Simulation summary

formula  space group  case  theory  remark  result  experiment
V2NaO5  No. 59  under an applied pressure of 12 GPa  PBE0  -  total magnetic moment per atom 0.12 Bohr magnetons per atom  -
ordered Ba0.5Ca0.5MnBi2  No. 99  ε_biax = -2% in the (100) plane  SevenNet-l3i5 (machine-learned potential)  not the ground state  E_strain 3.891 meV per atom; mean in-plane normal stress in the tension-positive convention -1.075 GPa  -
lanthanum scandate (LaScO3)  No. 156  -  GGA-PBE  -  harmonic mean of the directional hole effective masses 2.056 m₀  -
Li2H2NCl  No. 6  -  vdW-DF  doubtful: it includes the strain energy of another functional's geometry  formation energy per atom -0.79 eV per atom  -
ordered WS0.5Se0.5Te  No. 156  ε_biax = -1.5% in the (0001) plane  SevenNet-0+D3(BJ) (machine-learned potential)  without LO-TO splitting  top zone-centre optical mode 334 1/cm  -
Bi3SbTe6  -  2D sheet, under an in-plane biaxial strain of +2%  LDA  -  IP 5.37 eV  -
Cd2ZnCl6  P-3m1  -  GGA-PBE  doubtful  harmonic mean of the directional hole effective masses 1.725 m₀  -
CoMnP  No. 189  ε_biax = +2.4% in the (0001) plane  GGA-PBE  -  total magnetic moment per atom 1.03 Bohr magnetons per atom  unstrained CoMnP (Pnma): saturation moment per atom = 1.01 μB (powder, magnetization)
VNiSi  F-43m  -  GGA-PBE  -  V/N 13.8 Å³/atom  -
Ni3Hg2Ga  P4/mmm  -  MACE-MPA-0 (machine-learned potential)  -  incompressibility 118 GPa  -
FeGaO3  R32  -  AM05  -  total magnetic moment per atom 0.00 Bohr magnetons per atom  FeGaO3 (orthorhombic Pc2_1n, Pna21): saturation moment per atom = 0.09 μB (ceramic, 5 K, vibrating sample magnetometry)
nickel (Ni)  No. 225  -  GGA-PBEsol  -  Debye temperature from elastic wave velocities 514.1 K  Debye temperature = 390 K (fcc)